Calculated properties

Formula  Symmetry  Theory  Mean atomic volume [Å³ per atom]  measured
Cd<sub>2</sub>Al<sub>2</sub>Te<sub>5</sub>  P1  DFT-r2SCAN  33.3  -
Ba<sub>3</sub>Ho<sub>2</sub>O<sub>6</sub>  Cmcm  DFT-HSE06  17.6  -
Li  Fm-3m  DFT-r2SCAN  21.0  volume = 21.35 Å³/atom (diffraction)
LiNi2As2  I4/mmm  DFT-r2SCAN  15.2  -
Hg<sub>3</sub>Ga<sub>6</sub>S<sub>11</sub>  P1  DFT-r2SCAN  23.5  -
KMnN<sub>2</sub>  Pnma  DFT-r2SCAN  14.9  -
CsBaAsP<sub>6</sub>  P1  r2SCAN+rVV10  30.8  -
CsAg<sub>3</sub>Se<sub>2</sub>  P-3m1  DFT-PBE  36.1  CsAg3Se2 (C2/m): volume = 26.02 Å³/atom (diffraction)
Cu<sub>2</sub>ZnSiTe<sub>4</sub>  I-4  DFT-r2SCAN  26.6  -
BaSr2F6  P-62m  PBE0  16.0  -
LiMo<sub>3</sub>Se<sub>3</sub> (lithium molybdenum selenide)  P-3  DFT-r2SCAN  21.2  -
KAlSi<sub>3</sub>O<sub>8</sub>  Cm  r2SCAN0  9.0  -